Calculated properties

At the r2SCAN level, orthorhombic Na5VO4 (Pmmn) shows a highest spin magnetic moment among all atomic sites of 1.760 μB.
Experimentally, unstrained MnGeO3 (R-3) has an ordered moment of 4.6 μB (for Mn, 4.2 K, time-of-flight neutron powder diffraction). At the PBEsol level, ilmenite-type MnGeO3 (R-3) (-2.4% uniaxial strain along [0001]) (remark: doubtful: differences from other cells or methods may come from unequal k-meshes, smearings or other settings) shows a highest spin magnetic moment among all atomic sites of 3.944 μB.
At the r2SCAN level, tetragonal Ni2VP2O9 (I4cm) shows a highest spin magnetic moment among all atomic sites of 1.720 μB.
At the PBE level, Co6Zn5Al2 (P63/mmc) shows a highest spin magnetic moment among all atomic sites of 1.280 μB.
According to PBE, SrMn9P5 (P63/mmc) has a highest spin magnetic moment among all atomic sites of 1.580 μB.
According to r2SCAN, rhombohedral La2TiBiO6 (R3) (pressure: 2 GPa) has a highest spin magnetic moment among all atomic sites of 0.106 μB.
According to LAK, rhombohedral Mn3SO6 (R3) has a highest spin magnetic moment among all atomic sites of 4.509 μB.
According to PBEsol, Li7Mn4CoO12 (C2) (+2% biaxial strain in the (001) plane) (remark: not the ground state) has a highest spin magnetic moment among all atomic sites of 3.505 μB, an E(ε) − E(0) of 5.954 meV atom⁻¹ and a ⟨σ_∥⟩ (tension positive) of 6.051 GPa.